Within HSE06, ZnIn2SnN4 (space group I-42m) is found to have a cell volume per atom of 14.5 Å3/atom.
Within PBEsol, ZrTiNbN3 (space group Imm2) is found to have a cell volume per atom of 10.6 Å3/atom.
Within mBEEF, V4GaGe (space group P4/mmm) (+2% biaxial strain in the (001) plane) is found to have a cell volume per atom of 13.8 Å3/atom.
LaCoZn (space group P-6m2) was studied in WC, where its cell volume per atom equals 19.8 Å3/atom.
Within r²SCAN+D3(BJ)+SOC, TiNb2C2 (space group R-3m) is found to have a cell volume per atom of 12.4 Å3/atom.
Nb2VBi (space group P4/mmm) was studied in r²SCAN+SOC, where its cell volume per atom equals 18.6 Å3/atom.
Within r2SCAN, HfO2 (space group Pbcn) is found to have a cell volume per atom of 12.3 Å3/atom. Experimentally, HfO2 (P21/c) has a volume of 11.53 Å³/atom (diffraction).
Within GAM, Al2Cu2S2TeSe (space group Cm) is found to have a cell volume per atom of 21.7 Å3/atom.
CsKLi2ZrSe4 (space group P2) (-1% uniaxial strain along [100]) was studied in PBEsol, where its cell volume per atom equals 29.5 Å3/atom.
Within rMS-RPBEl, L12 TaIr3 (space group Pm-3m) (at 4 GPa) is found to have a cell volume per atom of 14.5 Å3/atom. In the lab, TaIr3 (Pm-3m) at ambient pressure shows a volume of 14.70 Å³/atom (diffraction).
Within LDA, Al4N2PSb (space group Pm) (+0.5% uniaxial strain along [001]) is found to have a cell volume per atom of 15.8 Å3/atom.
ZrCu2Ni2Ga (space group Imm2) (+1% biaxial strain in the (001) plane) was studied in r2SCAN, where its cell volume per atom equals 13.3 Å3/atom.
Within r²SCAN+D3(BJ), Bi2O2Se (space group I4/mmm) (-1% uniaxial strain along [100]) is found to have a cell volume per atom of 18.2 Å3/atom. When unstrained Bi2O2Se (I4/mmm) is measured, the volume is 18.49 Å³/atom (diffraction).
Mg3Zn2Se5 (space group I-4m2) was studied in HSE06, where its cell volume per atom equals 25.0 Å3/atom.
CdY2ScN (space group P4/mmm) was studied in r2SCAN, where its cell volume per atom equals 20.9 Å3/atom.
Within OFR2, Mg2NbPb (space group C2/m) is found to have a cell volume per atom of 19.9 Å3/atom.
BaSrAuP (space group F-43m) was studied in LDA, where its cell volume per atom equals 26.6 Å3/atom.
Within OFR2, ScZrIn (space group I4mm) is found to have a cell volume per atom of 22.4 Å3/atom.
CsLiCu2Br4 (space group I222) was studied in r2SCAN, where its cell volume per atom equals 32.3 Å3/atom.
Rb2AuF (space group Cmcm) was studied in HSE06, where its cell volume per atom equals 31.5 Å3/atom.
Within vdW-DF, GaSb2O4Br (space group P4/mmm) is found to have a cell volume per atom of 16.6 Å3/atom.
Within HSE06, tetragonal Ag2CdI4 (space group I-42m) (+2.4% biaxial strain in the (100) plane) is found to have a cell volume per atom of 40.7 Å3/atom.
Al2SiTe (space group I-42d) was studied in PET-OMat-S (machine-learned potential), where its cell volume per atom equals 26.9 Å3/atom.
AlGaSb2 (space group P-4m2) was studied in r²SCAN+rVV10, where its cell volume per atom equals 28.8 Å3/atom.
Within PET-OMat-S (machine-learned potential), orthorhombic tridymite (SiO2) (space group C2221) (-1% biaxial strain in the (001) plane) is found to have a cell volume per atom of 15.3 Å3/atom. In the lab, unstrained SiO2 (C2221) shows a volume of 15.08 Å³/atom (diffraction).
Within PBEsol, Ag3BiS2Te2 (space group C2) is found to have a cell volume per atom of 28.0 Å3/atom.
TaNb5AsP5 (space group Imm2) was studied in PBEsol, where its cell volume per atom equals 15.8 Å3/atom.
Within PET-OMat-S (machine-learned potential), CaZnLaAg (space group P4mm) is found to have a cell volume per atom of 26.6 Å3/atom.
LiCu2SbS4 (space group I-4) was studied in SOGGA11, where its cell volume per atom equals 19.8 Å3/atom.
Sc2Pd2AgAu (space group Amm2) was studied in PBEsol, where its cell volume per atom equals 17.1 Å3/atom.
LN-type ZnTiO3 was studied in r2SCAN, where its cell volume per atom equals 10.3 Å3/atom.
Ga2NAs (space group P3m1) (+1% biaxial strain in the (11-20) plane) was studied in PBEsol, where its cell volume per atom equals 16.8 Å3/atom.